Computed values

Calculations on ordered Ga0.75Al0.25P (R3m) with vdW-DF-cx yield a computed smallest direct gap of 1.557 eV.
With HSE, we obtain for Y2HgSe4 (P3m1) (at 1.5 gigapascals) a computed smallest direct gap of 0.793 eV.
Calculations on ordered Hf0.25Zr0.5Ti0.25O2 (Cmmm) (-3% (001) biaxial strain) with HSE yield a computed smallest direct gap of 4.241 eV.
Calculations on CsPt2Se3 (R-3m) with GGA-PBEsol yield a computed smallest direct gap of 0.998 eV.
With HSE, we obtain for ordered RbCdCl1.5I1.5 (P-4m2) a computed smallest direct gap of 1.899 eV.
With r2SCAN0, we obtain for rhombohedral lanthanum aluminate a computed smallest direct gap of 6.713 eV. Experiment gives it a band gap of 5.6 eV (perovskite).
With GGA-PBE, we obtain for ordered NaTa0.5Nb0.5O3 (R3) a computed smallest direct gap of 2.690 eV.
Calculations on FeMg3S8 (R-3) (-4.5% (11-20) biaxial strain) with GGA-PBE yield a computed smallest direct gap of 0.779 eV.
With GW (G0W0@PBE), we obtain for rhombohedral tungsten disulfide (at 4.5 gigapascals) a computed smallest direct gap of 2.393 eV. In the lab, WS2 (3R, R3m) at ambient pressure shows a smallest direct gap of 2.06 eV (77 K, A exciton transition energy, exciton binding not added).
With DFT-LDA, we obtain for Pb3HfTi2O9 (Cmmm) (at 4 GPa) a computed smallest direct gap of 1.978 eV.
With HSE06@PBE, we obtain for La3ReO8 (Cmcm) (uniaxially strained by +1% along [100]) a computed smallest direct gap of 3.458 eV.
With GLLB-SC, we obtain for SrO (P4/nmm) a computed smallest direct gap of 6.660 eV. As measured, SrO (NaCl structure, Fm-3m) has a smallest direct gap of 5.79 eV (2 K, at X).
Calculations on NaAgI2O6 (Pc) with HSE yield a computed smallest direct gap of 3.532 eV.
With HSE06@PBE, we obtain for AgBiSeTe (R3m) (-2.4% (11-20) biaxial strain) a computed smallest direct gap of 1.418 eV.
With HSE06@PBE, we obtain for cubic boron phosphide a computed smallest direct gap of 4.333 eV. Experiment gives BP (F-43m) a smallest direct gap of 4.25 eV (film, photo- and electroreflectance).
With DFT-LDA, we obtain for K2AuF5 (Cmcm) a computed smallest direct gap of 0.391 eV.
With PBE+U, we obtain for Sr3ZrTi2O9 (Cmmm) (-0.75% (001) biaxial strain) a computed smallest direct gap of 2.795 eV.
Calculations on Mg7SeTe6 (R-3m) (+2.4% (0001) biaxial strain, out-of-plane dimension fixed) with PBEsol+D3(BJ) yield a computed smallest direct gap of 1.010 eV.
With HSE06@PBE, we obtain for Rb2LiRhBr6 (P-3m1) a computed smallest direct gap of 2.966 eV.
With PBE0, we obtain for ordered In0.25Ga0.75P (P-4m2) a computed smallest direct gap of 2.929 eV.
With LAK, we obtain for HfWO5 (Pmc2_1) a computed smallest direct gap of 2.958 eV.
Calculations on ordered Hf0.5Zr0.5O2 (I4_1/a) with revTPSS yield a computed smallest direct gap of 4.397 eV.
With GGA-PBE, we obtain for ScGa2N3 (Cm) a computed smallest direct gap of 2.237 eV.
Calculations on Ba3ZrSn2O9 (P4/mmm) with HSE06@PBE yield a computed smallest direct gap of 3.455 eV.